First-principles data

Formula  Space group  System  measured  Method  Remark  Result
Al3InB2N6  P3m1  -  -  TPSS  -  computed minimum direct energy gap 0.892 eV
SnSi2CGe2  I-4m2  -  -  DFT-PBEsol  -  cell volume per atom 18.8 Å³ per atom
In6Te7 (indium telluride)  P21/m  -  -  rSCAN  -  computed bandgap energy 0.00 eV
fluorite-type magnesium difluoride  -  -  MgF2 (rutile, P42/mnm): highest zone-centre phonon 511.2 cm⁻¹ (single crystal, 300 K, Raman spectroscopy)  DFT-PBE  without LO-TO splitting  ω_max(Γ) 378 cm-1
MnCoAlSi (manganese cobalt aluminum silicide)  F-43m  +1.5% uniaxial strain along [111]  -  vdW-DF-C09  -  average Fermi velocity 3.039 10⁵ m/s; total energy per atom referenced to zero strain 2.556 meV per atom; uniaxial tensile stress (negative in compression) 4.504 GPa
Pb3Zr2O7 (lead zirconium oxide)  I4/mmm  -  -  DFT-PBE  -  cell volume per atom 15.5 Å³ per atom
CoBiTe (cobalt bismuth telluride)  P2/m  -1.2% uniaxial strain along [100]  -  DFT-PBE  -  maximum distance from Bi to its first-shell neighbors 2.658 Å; average lateral strain 0.393 %
Pd3V2Sb4  P63/mmc  -  -  DFT-PBE  -  cell volume per atom 19.7 Å³ per atom
AlIn2PAs2  P3m1  -  -  DFT (r2SCAN)  -  hole conductivity effective mass (directional harmonic mean) 0.173 m0
WMoSe4  P-6m2  +1.5% biaxial strain in the (0001) plane, other dimensions held  Mo0.5W0.5Se2 (monolayer, P63/mmc): optical gap 1.57 eV (monolayer, 300 K, photoluminescence)  HSE06@PBE  -  computed bandgap energy 1.21 eV
stannite AZTS  -  -  -  DFT-PBE  -  formation energy per atom -0.37 eV/atom
WMoCuAl5 intermetallic  P4/mmm  +3% biaxial strain in the (110) plane  -  EAM (force field)  -  total energy per atom referenced to zero strain 12.37 meV per atom; mean in-plane normal stress in the tension-positive convention 3.780 GPa
In8P5As3  Pm  -  -  DFT-PBE  -  length of lattice vector a 6.993 Å; lattice parameter b 8.528 Å; cell length c 7.382 Å; calculated density 4.896 g/cm³; average nearest-neighbour interatomic distance 2.594 Å; β angle of the conventional unit cell 90.01 degrees
AlVSe4 (aluminum vanadium selenide)  I-4  +2.4% biaxial strain in the (001) plane, other dimensions held  -  DFT-PBEsol  -  average nearest-neighbour interatomic distance 2.306 Å; shortest Se nearest-neighbour distance 2.284 Å; maximum distance from Se to its first-shell neighbors 2.416 Å
Sn2Pb2SeSTe2  Pm  +1% biaxial strain in the (001) plane, other dimensions held  -  DFT-PBE  -  average nearest-neighbour interatomic distance 3.023 Å; shortest Pb nearest-neighbour distance 2.891 Å; maximum distance from Pb to its first-shell neighbors 3.468 Å
β-trisilicon tetranitride  -  -1.6% uniaxial strain along [0001]  unstrained Si3N4 (amorphous): band gap 5.0 eV (approximate value)  DFT-PBE  -  computed bandgap energy 4.49 eV